- ErRhGa (Pnma): r²SCAN formation energy from the elements -0.99 eV/atom
- Zr3Fe8Al (P3m1): r²SCAN formation energy from the elements -0.18 eV/atom
- Bi4Pd6O19 (I23): r²SCAN formation energy from the elements -0.71 eV/atom
- Rb3Hg2F9 (P-3m1): r²SCAN formation energy from the elements -2.02 eV/atom
- Li2AgPO4 (I-42m): r²SCAN formation energy from the elements -2.11 eV/atom
- Ba2MnHfO6 (Fm-3m): r2SCAN+U formation energy from the elements -3.11 eV/atom
- CsLaTeBr2 (Cmcm): r2SCAN+rVV10 formation energy from the elements -2.00 eV/atom
- Sc4Ru3Ag (P4/mmm): r²SCAN formation energy from the elements -0.55 eV/atom
- La4Ga2Ge5 (P2/m): r²SCAN formation energy from the elements -0.83 eV/atom
- double perovskite lanthanum zinc titanate: r²SCAN formation energy from the elements -3.27 eV/atom
- SrPdPtIn5 (Imm2): r²SCAN formation energy from the elements -0.59 eV/atom
- Y4NiIr3 (Pmmm): r²SCAN formation energy from the elements -0.74 eV/atom
- C14H16O2 (P-1): r2SCAN+rVV10 formation energy from the elements -0.16 eV/atom
- SrCuGaGe2 (I-4m2): r²SCAN formation energy from the elements -0.37 eV/atom
- Pd2Pt3Ge2 (C2/m): r²SCAN formation energy from the elements -0.34 eV/atom
- Li4SrBi2 (R-3m): r²SCAN formation energy from the elements -0.80 eV/atom
- Nb2SeSBr2 (Imm2): r²SCAN formation energy from the elements -1.18 eV/atom
- MgFe2O4 (magnesium ferrite) (Imma): r2SCAN+U formation energy from the elements -2.11 eV/atom; vs observed: MgFe2O4 (alloy, Fd-3m): formation enthalpy -1441 kJ/mol (298.15 K, assessed experimental thermochemistry)
- Ti2Au6Zn (C2/m): r²SCAN formation energy from the elements -0.35 eV/atom
- Y2Pt2Al (Immm): r²SCAN formation energy from the elements -1.22 eV/atom
- TlPbSCl (P3m1): r2SCAN+rVV10 formation energy from the elements -0.88 eV/atom
- Na4NiPd3O8 (C2/m): r2SCAN+U formation energy from the elements -1.20 eV/atom
- Zr4In2CP (P-3m1): r²SCAN formation energy from the elements -0.88 eV/atom
- NaSc3(H2PO3)6(HPO3)2 (P-1): r²SCAN formation energy from the elements -1.97 eV/atom
- LaY3 (Cmmm): r²SCAN formation energy from the elements 0.06 eV/atom
- SrH2Cl2 (C2/m): r2SCAN+rVV10 formation energy from the elements -1.69 eV/atom
- C32H26O8 (P-1): r2SCAN+rVV10 formation energy from the elements -0.23 eV/atom
- Ba2CaAg (P4mm): r²SCAN formation energy from the elements -0.12 eV/atom
- Cs2LaPu3O12 (C2/m): r2SCAN+U formation energy from the elements -2.70 eV/atom
- Pd4Cu4Au (I4/mmm): r²SCAN formation energy from the elements -0.08 eV/atom
- C7H6N4S3 (P21): r2SCAN+rVV10 formation energy from the elements 0.09 eV/atom
- CaMg2Rh (Pnma): r²SCAN formation energy from the elements -0.39 eV/atom